How well do first-principles methods describe Hg2CdO2(SeO4) (P-1)?

### Volume
| source | value | notes |
|---|---|---|
| experiment | 15.30 Å³/atom | diffraction |
| DFT (r2SCAN) | 15.55 Å³/atom | calculated |
| r2SCAN+rVV10 | 15.18 Å³/atom | calculated |
| MACE-MPA-0+D3(BJ) (machine-learned potential) | 16.01 Å³/atom | calculated |
| hybrid DFT (HSE06) | 15.94 Å³/atom | calculated |
| DFT (PBEsol) | 15.45 Å³/atom | calculated |